First-principles data

Calculations on Sb2Sc2Se3Te3 in R3m (-1.5% biaxial strain in the (0001) plane) with HSE06+D3 yield a calculated direct gap Eg,dir of 1.073 eV, an energy difference ΔE with respect to the unstrained lattice of 4.157 meV/atom and an average in-plane stress (tensile positive) of -1.587 GPa.

Calculations on CsCl-type LaSb in Pm-3m, No. 221 with HSE06 hybrid DFT yield a cell volume per atom of 30.9 Å3/atom. Experimentally, LaSb (Fm-3m) has a volume of 34.17 Å³/atom (diffraction).